First-principles data

Crystal  Symmetry  experiment  Functional  Average volume per atom [Å3/atom]
Cs2NaYBi2  Ibam  -  PBE  45
NaCaVF₅  Pmc2₁, No. 26  -  r²SCAN+U  12
PaSnSb  P4/nmm  -  r²SCAN+rVV10  27
MnVO₄·H₂O  C2/c, No. 15  -  r2SCAN  11
vanadium dioxyfluoride  Pmmn, No. 59  -  r²SCAN+rVV10  13
barium rhodate  Cmcm, No. 63  BaRhO3 (P63/mmc): volume = 13.78 Å³/atom (diffraction)  r2SCAN  13
Mg₂TiSiO₆  R3, No. 146  -  r2SCAN  9
ZrCu4Al  F-43m  -  r2SCAN  14
BaCu6O8  Cmmm  -  r2SCAN  13
NaMg4N3  R-3m  -  r²SCANh  13
TlYbF₃  Pm-3m, No. 221  -  HSE06  19
MnW₂I₈  C2/m, No. 12  -  r²SCAN+U+rVV10  37
GdZnI₅  P4/n, No. 85  -  r²SCAN+rVV10  39
Nb2O3  C2/c  -  r²SCAN+D4  12
MnCr2O6  P-1  -  r²SCAN+U  10
Ca₃Fe₂O₆  I4/mmm, No. 139  -  PBE  13